Crystal & Space group & Case & Functional & Volume [Å³ per atom] & observed \\
\hline
LuNiGa$_5$ & P4/mmm & +1.5% (001) biaxial strain & DFT-r2SCAN & 16.9 & - \\
MgPb$_3$Sn$_2$Te$_6$ & P3m1 & - & DFT-r2SCAN & 32.6 & - \\
Mg$_2$AlSi$_2$ & Immm & uniaxial [010] strain of -1.6% & DFT-PBEsol & 17.7 & - \\
ZrVCu$_2$Ga$_4$ & P4mm & uniaxial [100] strain of +1.5% & DFT-PBEsol & 15.0 & - \\
D022 TaPd$_3$ & - & - & DFT-r2SCAN & 15.2 & volume = 15.01 Å³/atom (diffraction) \\
Ta$_2$Si$_3$C$_2$Ge$_3$ & R3m & - & DFT-PBEsol & 16.0 & - \\
Tl$_6$WO$_{12}$ & R$\bar{3}$ & - & DFT-HSE06 & 13.5 & - \\
niobium pentafluoride & P4/n & external pressure of 1.5 GPa & PET-OMAD-S+D3(BJ) (machine-learned potential) & 12.8 & NbF5 (C2/m) at ambient pressure: volume = 14.72 Å³/atom (diffraction) \\
Sr4Ru2CoNiSi4 & C2 & - & MACE-MPA-0 (machine-learned potential) & 23.8 & - \\
GaAs$_5$Se$_6$Te$_3$ & P3m1 & +3% (0001) biaxial strain & rev-vdW-DF2 & 25.0 & - \\
CuAg$_3$Hg$_2$Si$_2$S$_8$ & P1 & external pressure of 1.5 GPa & DFT-PBEsol & 20.5 & - \\
CsK$_2$Cr$_3$Te$_6$ & C2/m & spin-unpolarized & DFT-r2SCAN & 27.4 & - \\
LuZn4 & I4/mmm & - & DFT-PBEsol & 16.2 & - \\
PbB2Te4 & I422 & - & DFT-PBEsol & 26.5 & - \\
MgHf$_2$Pt$_4$Zn & R$\bar{3}$m & - & DFT-r2SCAN & 16.6 & - \\
SnGe$_2$SeTe$_2$ & Cm & uniaxial [010] strain of +1.5% & PET-OMAD-S (machine-learned potential) & 26.3 & - \\